Calculated properties

When a random substitutional alloy of AgAlSe₀.₅S₁.₅ [I4̄2d] is calculated with r2SCAN, the volume is 22 Å³/atom. When MgNiO₂ [I4₁/amd] is calculated with r2SCAN+U, the volume is 9 Å³/atom. We ran r2SCAN+U on a random substitutional alloy of YV₀.₆₂₅Ti₀.₃₇₅O₃ [Pnma] and found that its volume is 11 Å³/atom. We ran r2SCAN on a random substitutional alloy of Ba₂LaNb₀.₇₅Bi₀.₂₅O₆ [C2/m] and found that its volume is 16 Å³/atom. When BaAgSeF [P4/nmm] is calculated with r2SCAN, the volume is 22 Å³/atom. When a random substitutional alloy of BaW₀.₁Mo₀.₉O₄ [I4₁/a] is calculated with r2SCAN, the volume is 17 Å³/atom. We ran r2SCAN on a random substitutional alloy of Ge₀.₈₉₁Si₀.₁₀₉ [Fd3̄m] and found that its volume is 22 Å³/atom. We ran r2SCAN on Cu2Al2SeS3 [C2] and found that its volume is 19 Å³/atom. We ran r2SCAN+rVV10 on a random substitutional alloy of Sb₃.₅₇₁Bi₀.₄₂₉GeTe₇ [P3̄m1] and found that its volume is 32 Å³/atom. We ran r2SCAN+rVV10 on a random substitutional alloy of GaAs₀.₂₄₄Sb₀.₇₅₆ [F4̄3m] and found that its volume is 27 Å³/atom. When Y3VO6 [R-3] is calculated with r2SCAN+U, the volume is 14 Å³/atom. We ran r2SCAN on TiCrAs [P-62m] and found that its volume is 15 Å³/atom. When a random alloy of Ir0.492Al0.508 [Fm-3m] is calculated with r2SCAN, the volume is 14 Å³/atom. When La3CrWO6S3 [P63/m] is calculated with r2SCAN, the volume is 15 Å³/atom. When a random substitutional alloy of MgGe₀.₁₂₅Si₀.₈₇₅N₂ [Pna2₁] is calculated with r2SCAN, the volume is 11 Å³/atom. When NaCl-type GaTe is calculated with r2SCAN, the volume is 25 Å³/atom. When GaTe (C2/m) is measured, the volume is 29.94 Å³/atom (diffraction).